First-principles data

In₇Te₁₀ (space group R32) / rVV10 / calculated largest eigenvalue gap in the neighborhood of the Fermi level 0.823 eV / calculated E_gap (HOMO-LUMO) 0.823 eV
MgTiF₆ (space group P3̄1c), Bi_Ti, 1 in 6 / HSE / calculated largest eigenvalue gap in the neighborhood of the Fermi level 2.621 eV / calculated E_gap (HOMO-LUMO) 1.627 eV / cell spin magnetic moment 1 μ_B / maximum local spin moment 0.278 μ_B
CdZn3Si2O8 (space group Imm2), Ge substituting for Si, 1 in 4 / B1WC / calculated largest eigenvalue gap in the neighborhood of the Fermi level 2.978 eV / calculated E_gap (HOMO-LUMO) 2.978 eV
ScBi2SbTe6 (space group Pm), Se substituting for Te (site 1 of 6), 1 in 24 / r2SCAN+D3(BJ) / calculated largest eigenvalue gap in the neighborhood of the Fermi level 0.790 eV / calculated E_gap (HOMO-LUMO) 0.790 eV
SrAgVO₄ (space group P2₁/m), Zn_Ag, 1 in 4 / r2SCANh (remark: doubtful: the moment doesn't fit the electron count, so bands are partly filled on this k-mesh) / calculated largest eigenvalue gap in the neighborhood of the Fermi level 3.029 eV / calculated E_gap (HOMO-LUMO) 0.000 eV / cell spin magnetic moment 0.750 μ_B / maximum local spin moment 0.318 μ_B
BaHgSnS₄ (space group Ama2), neutral Sn_Hg, 28-atom cell / DD-r2SCANH / calculated largest eigenvalue gap in the neighborhood of the Fermi level 2.456 eV / calculated E_gap (HOMO-LUMO) 2.456 eV [experimental value: undoped BaHgSnS4 (Ama2): band gap 2.77 eV (powder)]
SnGe₂SSe₂ (space group P3m1), neutral Se_Sn (next to 3 S and 3 Se), 36-atom cell / r²SCAN / calculated largest eigenvalue gap in the neighborhood of the Fermi level 0.357 eV / calculated E_gap (HOMO-LUMO) 0.039 eV
K2Sb2SeTe3 (space group P1), neutral Se-on-Te antisite (site 2 of 3), 32-atom cell / HSE / calculated largest eigenvalue gap in the neighborhood of the Fermi level 1.589 eV / calculated E_gap (HOMO-LUMO) 1.589 eV
vysotskite (PdS) / B3LYP / calculated largest eigenvalue gap in the neighborhood of the Fermi level 1.164 eV / calculated E_gap (HOMO-LUMO) 1.164 eV [experimental value: band gap 1.6 eV]
In₂Ga₂Al₃N₇ (space group R3m) / GW (G0W0 from r2SCAN) / calculated largest eigenvalue gap in the neighborhood of the Fermi level 1.862 eV / calculated E_gap (HOMO-LUMO) 1.862 eV
MnPt₃O₈, Sb_Pt in a sheet, 1 in 9 / HSE (remark: doubtful: the cell may not be fully relaxed) / calculated largest eigenvalue gap in the neighborhood of the Fermi level 0.937 eV / calculated E_gap (HOMO-LUMO) 0.635 eV / maximum local spin moment 3.477 μ_B
MgCrP₂O₇ (space group C2), As_P, 25% As / HSE / calculated largest eigenvalue gap in the neighborhood of the Fermi level 3.753 eV / calculated E_gap (HOMO-LUMO) 3.753 eV / cell spin magnetic moment 8 μ_B / maximum local spin moment 3.387 μ_B